MoSTe (space group Cm) (+3% uniaxial strain along [010], other dimensions held) was studied in rVV10 (remark: without LO-TO splitting), where its highest-frequency Γ mode without LO–TO splitting equals 379 cm-1. CuMo2NiTi8 (space group I4/mmm) was studied in EAM (force field) (remark: without LO-TO splitting), where its highest-frequency Γ mode without LO–TO splitting equals 291 cm-1. Within DFT-r2SCAN, Cl4Cs3Rb (space group Cmmm) (remark: without LO-TO splitting) is found to have a highest-frequency Γ mode without LO–TO splitting of 143 cm-1. Hf2Sb3Sn (space group P-4m2) (+0.75% biaxial strain in the (100) plane) was studied in PET-OMAD-S (machine-learned potential) (remark: without LO-TO splitting), where its highest-frequency Γ mode without LO–TO splitting equals 197 cm-1. Sc2Se3 (space group C2/c) was studied in DFT-r2SCAN (remark: without LO-TO splitting), where its highest-frequency Γ mode without LO–TO splitting equals 310 cm-1. CdTe4Zn3 (space group Amm2) was studied in DFT-r2SCAN (remark: without LO-TO splitting), where its highest-frequency Γ mode without LO–TO splitting equals 184 cm-1. Within PET-MAD-S 1.6 (machine-learned potential), CV2 (space group P-3m1) (+1.2% uniaxial strain along [11-20]) (remark: without LO-TO splitting) is found to have a highest-frequency Γ mode without LO–TO splitting of 702 cm-1. Within DFT (LDA), BaSi2 (space group P6/mmm) (+1% uniaxial strain along [11-20], other dimensions held) (remark: without LO-TO splitting) is found to have a highest-frequency Γ mode without LO–TO splitting of 429 cm-1. Experiment gives BaSi2 (orthorhombic, Pnma) a highest zone-centre phonon of 486 cm⁻¹ (film, Raman microscopy). Within DFT-PBEsol, CdS2SeZn2 (space group C222) (+1.5% biaxial strain in the (001) plane, other dimensions held) (remark: without LO-TO splitting) is found to have a highest-frequency Γ mode without LO–TO splitting of 298 cm-1. Within SevenNet-l3i5+D3(BJ) (machine-learned potential), PSi (space group R-3m) (remark: without LO-TO splitting) is found to have a highest-frequency Γ mode without LO–TO splitting of 503 cm-1. In experiments on PSi (Cmc21), the highest zone-centre phonon is 554 cm⁻¹ (polarised Raman). NiSi2 (space group Fm-3m) (+1.5% biaxial strain in the (110) plane) was studied in optPBE-vdW (remark: without LO-TO splitting), where its highest-frequency Γ mode without LO–TO splitting equals 305 cm-1. D022 Pt3Ta (space group I4/mmm) was studied in DFT-PBEsol (remark: without LO-TO splitting), where its highest-frequency Γ mode without LO–TO splitting equals 171 cm-1.